Within HSE06, Ba6MgAg (space group No. 139) (remark: without LO-TO splitting) is found to have a top optical phonon of 149 cm⁻¹.
LaIrCu (space group No. 74) was studied in PET-MAD-S 1.6 (machine-learned potential) (remark: without LO-TO splitting), where its top optical phonon equals 214 cm⁻¹.
CS2 (carbon bisulfide) (space group No. 136) (at 2 GPa) was studied in vdW-DF3-opt1 (remark: without LO-TO splitting), where its top optical phonon equals 1495 cm⁻¹. As measured, CS2 (Cmce) at ambient pressure has a highest zone-centre phonon of 1530 cm⁻¹ (ATR infrared).
CuSiP2 (space group No. 46) was studied in MACE-MPA-0 (machine-learned potential) (remark: without LO-TO splitting), where its top optical phonon equals 418 cm⁻¹.
Mo2TiSiC4 (space group No. 156) was studied in PET-MAD-S 1.6 (machine-learned potential) (remark: without LO-TO splitting), where its top optical phonon equals 723 cm⁻¹.
Within HSE06, Sr5Cd (space group P4/mmm) (remark: without LO-TO splitting) is found to have a top optical phonon of 103 cm⁻¹.
Pt2Pd3Cu (space group No. 123) was studied in PBEsol (remark: without LO-TO splitting), where its top optical phonon equals 237 cm⁻¹.
Within PBEsol, Cu2In5 (space group No. 12) (remark: without LO-TO splitting) is found to have a top optical phonon of 184 cm⁻¹.
Within PBEsol, Ni5PbAs (space group P4/mmm) (remark: without LO-TO splitting) is found to have a top optical phonon of 296 cm⁻¹.
Nb2Mn3Au (space group P63/mmc) was studied in PET-OMat-S (machine-learned potential) (remark: without LO-TO splitting), where its top optical phonon equals 300 cm⁻¹.
Ti3Cu2Al (space group No. 123) was studied in HSE06 (remark: without LO-TO splitting), where its top optical phonon equals 320 cm⁻¹.
Within r2SCAN, ordered HgIn0.5Al0.5Cl2 (space group No. 8) (remark: without LO-TO splitting) is found to have a top optical phonon of 498 cm⁻¹.
LaSn (space group No. 221) was studied in BEEF-vdW (remark: without LO-TO splitting), where its top optical phonon equals 100 cm⁻¹.
Within r2SCAN, Ti2FePtCo2Al2 (space group No. 115) (remark: doubtful; without LO-TO splitting) is found to have a top optical phonon of 389 cm⁻¹.
Within PBEsol, YNb2Al4 (space group No. 139) (remark: without LO-TO splitting) is found to have a top optical phonon of 382 cm⁻¹.
Within SevenNet-0 (machine-learned potential), Fe5Ir (space group No. 38) (remark: doubtful: it relaxed to a cell whose proportions differ from the given one's by over 8%; without LO-TO splitting) is found to have a top optical phonon of 291 cm⁻¹.